Computed values

AsK2PSi in #46, -0.8% uniaxial strain along [001] by GGA-PBEsol → cell volume per atom 27.8 Å³ per atom
CdK2Se4Si in #121 by MS0 → cell volume per atom 32.6 Å³ per atom
CuSb3Zr2 in #115, +1% biaxial strain in the (001) plane by DFT-LDA → cell volume per atom 21.3 Å³ per atom; vs lab value: unstrained CuSb3Zr2 (P-4m2): volume = 22.51 Å³/atom (diffraction)
Cd2Be4Se3Te3 in P3m1 by HSE → cell volume per atom 23.5 Å³ per atom
IrMg3O6 in #148, +2% biaxial strain in the (0001) plane by revTPSS → cell volume per atom 11.1 Å³ per atom
Hf7Te in #225 by MACE-MPA-0 (machine-learned potential) → cell volume per atom 21.8 Å³ per atom
KRbTeZn in #216 by r²SCAN → cell volume per atom 37.3 Å³ per atom
As2Ni2Zr in #139 by r²SCAN → cell volume per atom 15.0 Å³ per atom
pyrochlore Mo2O7Y2, -1% biaxial strain in the (001) plane by r²SCAN → cell volume per atom 12.2 Å³ per atom; vs lab value: unstrained Mo2O7Y2 (Fd-3m): volume = 12.17 Å³/atom (diffraction)
NbSn in #139 by PET-OMat-S (machine-learned potential) → cell volume per atom 23.1 Å³ per atom
F2H4K3Rb3 in #5 by HSE → cell volume per atom 23.5 Å³ per atom
Al4Co5Cu in #123 by r²SCAN → cell volume per atom 11.3 Å³ per atom
C2CdMgN4 in #166 by mBEEF → cell volume per atom 12.3 Å³ per atom
TiCuSi in P63/mmc by HSE → cell volume per atom 13.6 Å³ per atom
NZr4 in #221 by WC → cell volume per atom 18.4 Å³ per atom
C4SiTa2Zr in #156 by HISS → cell volume per atom 13.5 Å³ per atom
Ra4SrTe5 in #166 by GGA-PBEsol → cell volume per atom 43.6 Å³ per atom
CuNdNi4 in #65, -1.5% biaxial strain in the (001) plane by GGA-PBEsol → cell volume per atom 13.2 Å³ per atom
chalcopyrite cadmium tin arsenide, -1% uniaxial strain along [100] by MACE-MPA-0 (machine-learned potential) → cell volume per atom 29.3 Å³ per atom
YCdAl4 in F-43m by SevenNet-0 (machine-learned potential) → cell volume per atom 19.8 Å³ per atom
CoTa5 in #123 by r²SCAN → cell volume per atom 16.7 Å³ per atom
iron chromium sulfide (FeCr2S4) in #227 by SevenNet-l3i5 (machine-learned potential) (remark: not the ground state) → cell volume per atom 16.5 Å³ per atom; vs lab value: volume = 17.85 Å³/atom (diffraction)
cubic lanthanum aluminate in #221 by r²SCAN → cell volume per atom 10.8 Å³ per atom; vs lab value: volume = 11.08 Å³/atom (diffraction)
CoNiP in #129 by TM → cell volume per atom 10.5 Å³ per atom